Calculated properties

Task: estimate the GGA-PBE result for Ge3As4O12 in R3.
Answer: theoretical density 2.40 g/cm^3, energy relative to the most stable decomposition products 12 meV atom⁻¹ and cohesion energy 4.56 eV/atom

Task: estimate the GGA-PBE result for MnMgN2 in Fd-3m.
Answer: ΔEf -0.56 eV/atom

Q: What does the learned potential PET-OMATPES, at its own relaxed structure and not DFT's give for Ta3Mn4CuO12 in R3?
A: The volume after relaxation with a machine learning potential is 11.45 A^3/atom, the MLIP formation energy (MLIP-relaxed structures) is -2.435 eV/atom and the energy relative to competing phases from a machine-learning potential at its own optimized geometries is 74 meV atom⁻¹.

Q: What does r²SCAN+rVV10 give for Ba2In4Ga2S11 in P1?
A: The ΔEf is -1.16 eV/atom.

Task: estimate the r²SCAN result for Ba4CeMn3O12 in R-3m.
Answer: calculated direct band gap 2.29 eV

Task: estimate the r²SCAN result for Ta3C2 in Cmcm.
Answer: volume 12.4 A^3/atom

Task: estimate the r²SCAN+U result for Fe2Ba3O5 in Immm.
Answer: calculated bandgap energy 1.03 eV

Task: estimate the r²SCAN result for Ni2ScP2 in I4/mmm.
Answer: theoretical density 5.77 g/cm^3, cohesion energy 5.03 eV/atom and density of states at the Fermi level 0.28 per eV per atom

Task: estimate the r²SCAN result for Ir2TcLi in P-6m2.
Answer: theoretical density 14.54 g/cm^3, cohesion energy 5.71 eV/atom and density of states at the Fermi level 0.56 per eV per atom

Task: estimate the r²SCAN result for Mg2SiO4 in Fddd.
Answer: volume 10.4 A^3/atom
Measurements on Mg2SiO4 (Pnma) find a volume of 10.31 Å³/atom (77 K, diffraction).

Task: estimate the r²SCAN+rVV10 result for Nb2MnS4 in Pnnm.
Answer: calculated direct band gap 0.75 eV

Q: What does r²SCAN+rVV10 give for InKBr2 in Cmcm?
A: The magnetic moment is 0.00 μB per atom.

Task: estimate the HSEsol result for NbKO2 in P63/mmc.
Answer: volume 12.2 A^3/atom

Task: estimate the HSE result for Bi2BaF8 in C2/m.
Answer: calculated bandgap energy 5.73 eV

Task: estimate the r²SCAN+U+rVV10 result for Ti2LiCl6 in C2.
Answer: ΔEf -1.92 eV/atom

Task: estimate the vdW-DF3-opt2 result for RbCsO in R-3m.
Answer: calculated energy gap of a single layer in vacuum 0.32 eV